{"formula": "L12 AlFe3", "xc": "DFT-r2SCAN", "remark": "without LO-TO splitting", "highest optical phonon frequency at Γ [cm⁻¹]": 368}
{"formula": "rhombohedral ordered Ge0.25Si0.75", "sg": "No. 160", "case": "(0001) in-plane biaxial strain of +2%, no out-of-plane cell relaxation", "experiment": "Ge0.25Si0.75 (diamond-type random alloy, Fd-3m): highest zone-centre phonon 502 cm⁻¹ (film, 300 K, Raman scattering)", "xc": "PET-OMat-S (machine-learned potential)", "remark": "without LO-TO splitting", "highest optical phonon frequency at Γ [cm⁻¹]": 463}
{"formula": "hexagonal ordered W0.5Mo0.5S2", "sg": "No. 187", "xc": "PET-OMat-S+D3(BJ) (machine-learned potential)", "remark": "without LO-TO splitting", "highest optical phonon frequency at Γ [cm⁻¹]": 460}
{"formula": "orthorhombic ordered HgS0.5Se0.5", "sg": "No. 38", "xc": "DFT (LDA)", "remark": "doubtful: it relaxed to a cell whose proportions differ from the given one's by over 8%; without LO-TO splitting", "highest optical phonon frequency at Γ [cm⁻¹]": 218}
{"formula": "tetragonal SbTe4", "sg": "No. 124", "case": "at the lattice parameters of NbTe4", "xc": "PET-OMAD-S (machine-learned potential)", "remark": "without LO-TO splitting", "highest optical phonon frequency at Γ [cm⁻¹]": 156}
{"formula": "4H-CSi", "sg": "No. 186", "experiment": "CSi (3-layer polytype, F-43m): highest zone-centre phonon 795 cm⁻¹ (Raman)", "xc": "DFT-PBEsol", "remark": "without LO-TO splitting", "highest optical phonon frequency at Γ [cm⁻¹]": 909}
{"formula": "hexagonal Ga2Sr", "sg": "No. 191", "case": "uniaxial strain ∥ [1-100]: -3%", "xc": "DFT-r2SCAN", "remark": "without LO-TO splitting", "highest optical phonon frequency at Γ [cm⁻¹]": 241}
{"formula": "rhombohedral Cd2IP", "sg": "No. 160", "case": "biaxially strained by -1% in the (0001) plane", "xc": "DFT (LDA)", "remark": "without LO-TO splitting", "highest optical phonon frequency at Γ [cm⁻¹]": 308}
{"formula": "monoclinic AlInN4Sc2", "sg": "No. 12", "case": "uniaxial strain ∥ [100]: +0.8%", "xc": "DFT-PBEsol", "remark": "without LO-TO splitting", "highest optical phonon frequency at Γ [cm⁻¹]": 646}
{"formula": "trigonal Mo2N6WZr3", "sg": "No. 156", "xc": "PET-MAD-S 1.6 (machine-learned potential)", "remark": "without LO-TO splitting", "highest optical phonon frequency at Γ [cm⁻¹]": 535}
{"formula": "trigonal ordered Hg0.5Zn0.5S", "sg": "No. 156", "case": "uniaxial strain ∥ [11-20]: -1.5%", "xc": "SevenNet-l3i5 (machine-learned potential)", "remark": "without LO-TO splitting", "highest optical phonon frequency at Γ [cm⁻¹]": 311}
{"formula": "rhombohedral Bi", "case": "under 3 GPa", "experiment": "Bi (rhombohedral, R-3m) at ambient pressure: highest zone-centre phonon 100 cm⁻¹ (inelastic neutron scattering)", "xc": "DFT-PBE", "remark": "without LO-TO splitting", "highest optical phonon frequency at Γ [cm⁻¹]": 98}
{"formula": "trigonal Ge2Pd5Ru2Si2", "sg": "No. 156", "xc": "MACE-MPA-0 (machine-learned potential)", "remark": "without LO-TO splitting", "highest optical phonon frequency at Γ [cm⁻¹]": 292}
{"formula": "BN", "case": "sheet, +0.75% biaxial strain in its plane", "xc": "MS2", "remark": "without LO-TO splitting", "highest optical phonon frequency at Γ [cm⁻¹]": 1345}
{"formula": "Ge2BiGaS5", "sg": "P3m1", "xc": "DFT (LDA)", "remark": "without LO-TO splitting", "highest optical phonon frequency at Γ [cm⁻¹]": 298}
{"formula": "Ga4N3P", "sg": "P-43m", "xc": "DFT-PBEsol", "remark": "without LO-TO splitting", "highest optical phonon frequency at Γ [cm⁻¹]": 553}
{"formula": "trigonal ordered Ga0.5In0.5N", "sg": "No. 156", "xc": "DFT (LDA)", "remark": "without LO-TO splitting", "highest optical phonon frequency at Γ [cm⁻¹]": 701}
{"formula": "NiB", "sg": "Cmcm", "case": "+1.5% uniaxial strain along [001]", "xc": "r2SCAN+rVV10", "remark": "without LO-TO splitting", "highest optical phonon frequency at Γ [cm⁻¹]": 771}
{"formula": "tetragonal ordered Ga0.25Al0.75N", "sg": "No. 115", "case": "biaxially strained by -3.6% in the (110) plane", "xc": "PBEsol+D3(BJ)", "remark": "without LO-TO splitting", "highest optical phonon frequency at Γ [cm⁻¹]": 844}
{"formula": "cubic HfN", "sg": "No. 225", "case": "at the lattice parameters of NbN", "xc": "DFT-PBEsol", "remark": "without LO-TO splitting", "highest optical phonon frequency at Γ [cm⁻¹]": 588}
{"formula": "TiGeC2", "sg": "P63mc", "xc": "PET-OMat-S+D3(BJ) (machine-learned potential)", "remark": "without LO-TO splitting", "highest optical phonon frequency at Γ [cm⁻¹]": 743}
{"formula": "ScInSe3", "case": "sheet", "xc": "DFT-PBE", "remark": "without LO-TO splitting", "highest optical phonon frequency at Γ [cm⁻¹]": 268}
{"formula": "tetragonal Ga2LaLuO6", "sg": "No. 123", "xc": "DFT-PBE", "remark": "without LO-TO splitting", "highest optical phonon frequency at Γ [cm⁻¹]": 768}
{"formula": "hexagonal HgO", "sg": "No. 186", "xc": "PET-OMAD-S (machine-learned potential)", "remark": "doubtful: it relaxed to a cell whose proportions differ from the given one's by over 8%; without LO-TO splitting", "highest optical phonon frequency at Γ [cm⁻¹]": 282}
{"formula": "trigonal Ge5Si", "sg": "No. 164", "xc": "DFT (LDA)", "remark": "without LO-TO splitting", "highest optical phonon frequency at Γ [cm⁻¹]": 388}
{"formula": "SnAl2", "sg": "P-3m1", "xc": "DFT-PBEsol", "remark": "without LO-TO splitting", "highest optical phonon frequency at Γ [cm⁻¹]": 284}
{"formula": "trigonal ordered AlP0.5As0.5", "sg": "No. 156", "case": "biaxially strained by +1.5% in the (0001) plane", "xc": "DFT-PBEsol", "remark": "without LO-TO splitting", "highest optical phonon frequency at Γ [cm⁻¹]": 451}
{"formula": "wurtzite InN", "case": "biaxially strained by -1.5% in the (10-10) plane", "experiment": "InN (F-43m): highest zone-centre phonon 457 cm⁻¹ (film, Raman scattering)", "xc": "DFT-PBE", "remark": "without LO-TO splitting", "highest optical phonon frequency at Γ [cm⁻¹]": 556}
{"formula": "orthorhombic AuGe2Ni", "sg": "No. 31", "xc": "PET-OMat-S (machine-learned potential)", "remark": "without LO-TO splitting", "highest optical phonon frequency at Γ [cm⁻¹]": 246}
{"formula": "Bi2SnTe4", "case": "nanosheet", "xc": "PET-MAD-S 1.6 (machine-learned potential)", "remark": "without LO-TO splitting", "highest optical phonon frequency at Γ [cm⁻¹]": 143}
{"formula": "trigonal Al2CuPt", "sg": "No. 164", "xc": "PET-OMAD-S (machine-learned potential)", "remark": "without LO-TO splitting", "highest optical phonon frequency at Γ [cm⁻¹]": 269}
{"formula": "orthorhombic AuCs2CuO4", "sg": "No. 38", "xc": "SevenNet-0 (machine-learned potential)", "remark": "without LO-TO splitting", "highest optical phonon frequency at Γ [cm⁻¹]": 597}